At the HSE06 hybrid DFT level, ordered In₀.₆Al₀.₄P₀.₆Sb₀.₄ [Imm2, No. 44] shows an energy of formation of -0.35 eV/atom.

At the r2SCAN meta-GGA level, Sc₂SbSe [P4/mmm, No. 123] (remark: without LO-TO splitting) shows a top optical phonon of 260 cm-1.

According to vdW-DF-cx, ordered Mg₀.₂₅Cd₀.₂₅Zn₀.₅S [Amm2, No. 38] has a calculated band gap of 1.77 eV.

At the GGA-PBEsol level, SnGe3Si6 [I-4m2] (-3% uniaxial strain along [110], other dimensions held) shows a calculated band gap of 0.00 eV.

At the r2SCAN meta-GGA level, sodium niobium oxide [P4mm, No. 99] shows a mean electronic relative permittivity of 4.786, a long-wavelength refractive index (mean over directions) of 2.188 and a birefringence (extraordinary less ordinary index) of -0.203.

As measured, unstrained GaTe (C2/m) has a volume of 29.94 Å³/atom (diffraction). According to HSE06+D3(BJ), gallium(II) telluride [R3̄m, No. 166] (uniaxial [112̄0] strain of -1.5%) has a volume of 28.6 Å³/atom.

At the SCAN level, PbGe₃ [I4̄2d, No. 122] shows a volume of 27.0 Å³/atom.

At the HSEsol+SOC level, AlHf₄N₄ [I4/m, No. 87] shows a calculated band gap of 0.00 eV.

When MgTe (wurtzite, P63mc) is measured, the density is 3.85 g/cm³. According to r2SCAN meta-GGA, MgTe [Pmmn] has a density of 3.509 g/cm³, a mean distance to the nearest neighbour of 2.783 Å, a lattice constant a of 4.557 Å, a lattice constant b of 14.06 Å, a lattice constant c of 6.735 Å and a mean distance from the Te site to its 4 nearest neighbours of 2.797 Å.

According to r2SCAN meta-GGA, Ga2Al2BSb5 [R3m] (remark: without LO-TO splitting) has a top optical phonon of 553 cm-1.

At the PET-OMat-S+D3(BJ) (machine-learned potential) level, BeZn₃S₄ [P4̄3m, No. 215] shows a transverse speed of sound in a polycrystal of 3.197 km/s and an elastic Debye temperature of 405.6 K.

At the GGA-PBEsol level, YN [P63/mmc] (+3% shear strain between [1-100] and [11-20]) shows an energy relative to the unstrained cell of 0.862 meV/atom and a shear stress of 0.549 GPa.